DFT results

At the LDA level, NiAs-type BaO (at 8 GPa) shows a theoretical smallest direct gap of 2.265 eV. Experimentally, BaO (NaCl type, Fm-3m) at ambient pressure has a smallest direct gap of 3.98 eV (single crystal, 2 K, direct gap at X point). According to r²SCAN+rVV10, W2MoSe6 [P-6m2] (at 1.5 GPa) has a theoretical smallest direct gap of 1.385 eV. At the LDA level, RbNiO6I [P312] shows a theoretical smallest direct gap of 1.177 eV. According to r2SCAN, MgAuCl3 [R-3] (remark: doubtful: it relaxed to a cell whose proportions differ from the given one's by over 8%) has a theoretical smallest direct gap of 2.699 eV. According to revM06, Pb4Zn2Se3Te3 [No. 12] has a theoretical smallest direct gap of 2.480 eV. At the HSE06 level, GaAl3N4 [No. 44] shows a theoretical smallest direct gap of 4.005 eV. Experiment gives Al0.75Ga0.25N (alloy, wurtzite, P63mc) a band gap of 5.25 eV (film, 300 K, deep-UV photoluminescence). At the GW (G0W0 from HSE06) level, Tl5AuO2Se [No. 123] (on the lattice of Cs5AuO2Se) shows a theoretical smallest direct gap of 0.436 eV. At the PBEsol+D3(BJ) level, AgCuBi2O2S2 [P-4m2] shows a theoretical smallest direct gap of 0.605 eV. According to HSE06, Mg2ZrPbO6 [No. 146] has a theoretical smallest direct gap of 4.138 eV and a directional harmonic mean hole mass ⟨1/m_h*⟩⁻¹ of 2.097 m0. According to B3LYP, tetragonal rutile SnO2 (+3% biaxial strain in the (100) plane) has a theoretical smallest direct gap of 2.807 eV. In experiments on unstrained SnO2 (rutile, P42/mnm), the band gap is 3.8 eV (powder, UV-vis-NIR diffuse reflectance). According to GW (G0W0 from PBE), CsSrH3 [No. 221] has a theoretical smallest direct gap of 4.878 eV. At the mTASK level, In2O6BrCl [R3m] shows a theoretical smallest direct gap of 5.209 eV. At the HSE06 level, KPH [No. 1] (-3% uniaxial strain along [100]) shows a theoretical smallest direct gap of 2.718 eV and a directional harmonic mean hole mass ⟨1/m_h*⟩⁻¹ of 1.326 m0. At the BEEF-vdW level, Sr2AsBr [R-3m] shows a theoretical smallest direct gap of 1.483 eV. At the DSH level, Mg2SeS [No. 26] shows a theoretical smallest direct gap of 4.841 eV and an optical transition energy (median) of 8.455 eV. According to HSE06, SnSi4 [Imm2] (on the lattice of GeSi4) has a theoretical smallest direct gap of 0.783 eV.